revPBE gives lanthanum yttrium oxide (LaYO3) in P3m1, trigonal (3/3 superlattice) a computed electronic band gap of 4.0 eV. PBE+D3(BJ) gives ordered HfSTe0.5Se0.5 in P3m1, trigonal (2/2 superlattice) a ρ_calc of 7.256 g/cm^3, an average distance from each atom to its closest neighbor of 2.613 Å, a lattice parameter along the a axis of 3.690 Å, a unit-cell edge length c of 24.36 Å, a mean separation ⟨d⟩ between selenium and its 3 closest neighbors of 2.675 Å and a mean separation ⟨d⟩ between tellurium and its 3 closest neighbors of 2.877 Å. LDA gives 3R-MoSSe an E_form of -0.9 eV atom⁻¹. r2SCAN+D4 predicts that a free-standing 2D crystal of BiSbTe3 has a computed lowest direct band-gap energy E_dir of 1.190 eV. PBE gives ordered ZnSe0.5S0.5 in P-4m2, tetragonal a hole conductivity effective mass (directional harmonic mean) of 0.298 m_0. PBE predicts that Al2PSb in R3m has a volume per atom of 25 A^3/atom. PBE+D3(BJ) gives a free-standing 2D crystal of indium monotelluride (InTe) (parallel bilayer, Te-on-Te stacking) an ionization energy of 5.2 eV. PBEsol predicts that ZrN in P63/mmc has a computed electronic band gap of 0.0 eV. Measurements on ZrN (Fm-3m) find a band gap of 0 eV (a metal, no gap). RPBE predicts that Al2B2N2AsP in P3m1, trigonal (1/1 superlattice) has a computed electronic band gap of 0.5 eV. HSE06 gives a free-standing 2D crystal of zirconium disulfide (ZrS2) a computed lowest direct band-gap energy E_dir of 2.579 eV. r2SCAN+rVV10 predicts that a free-standing 2D crystal of bismuth telluride (Bi2Te3) has an E_form of -0.2 eV atom⁻¹. revPBE+D3(BJ) predicts that a free-standing 2D crystal of bismuth sulfide (Bi2S3) (double layer, interlayer rotation 180°, S–S eclipsed across the interface) has an ionization energy of 6.2 eV.